Calculated properties

1. PbMgAg<sub>2</sub>Pt<sub>2</sub> in Imm2: MACE-MPA-0 (machine-learned potential) ΔE<sub>mix</sub> vs. Imma PtAgPb and Imma PtAgMg 6.529 meV/atom
2. ordered Sn<sub>0.375</sub>Si<sub>0.625</sub> in R3m, neutral point defect v<sub>Si</sub> (site 2 of 5), supercell size: 32 atoms: optB88-vdW N(E) within ~0.4 eV of E<sub>F</sub> 0.144 states/eV per atom
3. Sc<sub>2</sub>S<sub>2</sub>Se(100) surface in I-4m2, film thickness 7.6 Å: LDA E<sub>vac</sub> − E<sub>VBM</sub> 5.84 eV
4. ordered AlP<sub>0.2</sub>As<sub>0.8</sub>(11-20) surface in R3m, film thickness 8.0 Å: HSE03 calculated VBM–CBM gap 1.70 eV
5. NaLiTaNbO6 in C2: SevenNet-l3i5 (machine-learned potential) E<sub>form</sub> -2.53 eV atom⁻¹
6. Pt3S2Se4 in P-3m1, neutral Se vacancy (site 1 of 2), 36-atom cell, from the pure elements: PET-OMat-S (machine-learned potential) (remark: doubtful: it includes the strain energy of another functional's geometry) E<sub>f</sub> 1.59 eV
7. ilmenite TiMgO<sub>3</sub>, point defect Cu<sub>Mg</sub>, 1 out of 8: PBEsol calculated largest eigenvalue gap in the neighborhood of the Fermi level 2.071 eV, calculated HOMO-LUMO gap 0.000 eV [experimental value: undoped TiMgO3 (geikielite, R-3): band gap 3.7 eV]
8. TiBaO<sub>3</sub> in Amm2, point defect Cl<sub>O</sub> (next to 2 Ti), doped with 16.7% chlorine: PBEsol lattice constant a 4.330 Å, lattice constant b 5.683 Å, lattice parameter c 5.683 Å, average bond length at the dopant site (2 nearest neighbors) 2.403 Å, lattice volume change on a per-atom basis 10.28 %
9. AuPd in R-3m: PBE ⟨v<sub>F</sub>⟩ 5.001 10⁵ m/s
10. Al<sub>2</sub>Ti<sub>4</sub>CN in P-3m1, neutral point defect C<sub>N</sub>, relative to the pure elements, supercell of 32 atoms: PET-OMat-S (machine-learned potential) E<sub>f</sub> 1.70 eV
11. RuO<sub>2</sub>(110) surface in I4<sub>1</sub>/amd, film thickness 6.7 Å: MACE-MPA-0 (machine-learned potential) specific surface energy 1.27 J/m^2
12. GeAs5Te9 in P1, close pair: rVV10 pair interaction energy (negative = attractive) -0.068 eV
13. TiSSe in P3m1, sheet, 2-layer: PBE+D3(BJ) energy of cleavage 0.56 J/m^2
14. Ag, (0001) film, thickness of about 14 Å, with substitution of the outermost Ag by Rh: LDA N(E) within ~0.2 eV of E<sub>F</sub> 1.169 states/eV per atom, DOS spin polarization near E<sub>F</sub> -36.92 %
15. Cu<sub>5</sub>Ni<sub>5</sub>CeLa in Amm2: PBE mean bond length at the Ce site for 18-fold coordination 3.110 Å
16. WNbSi<sub>4</sub> in P2<sub>1</sub>/m: PBE E<sub>form</sub> -0.37 eV atom⁻¹
17. delafossite InCuO<sub>2</sub>(11-20) surface in R-3m, film thickness 10.1 Å: PBE E<sub>vac</sub> − E<sub>VBM</sub> 4.62 eV
18. MnP-type PdSi(010) surface, film thickness 3.5 Å: r2SCAN (remark: doubtful: it includes the strain energy of another functional's geometry) specific surface energy 1.43 J/m^2
19. Cu<sub>2</sub>GeSe<sub>3</sub>(010) surface in Cc, film thickness 17.6 Å: r2SCAN electron affinity (EA) 4.78 eV
20. SnGe in F-43m, (110) surface, 10.8 Å film, hydrogen-capped: PBE E<sub>vac</sub> − E<sub>VBM</sub> 4.47 eV
21. Li<sub>4</sub>NCl(11-20) surface in R-3m, film thickness 3.6 Å: PBEsol calculated VBM–CBM gap 0.89 eV
22. SnInCu<sub>2</sub>Au<sub>2</sub>(100) surface in I4mm, film thickness 6.0 Å: PBEsol work function Φ 4.61 eV
23. theta-Al<sub>2</sub>O<sub>3</sub>: PBEsol atomic volume 9.4 A^3/atom [experimental value: volume 9.37 Å³/atom (diffraction)]
24. Ga<sub>3</sub>In<sub>3</sub>Se<sub>4</sub>Te<sub>2</sub> in Cm, sheet, 2-layer: PBE+D3(BJ) (remark: doubtful) electron affinity (EA) 4.31 eV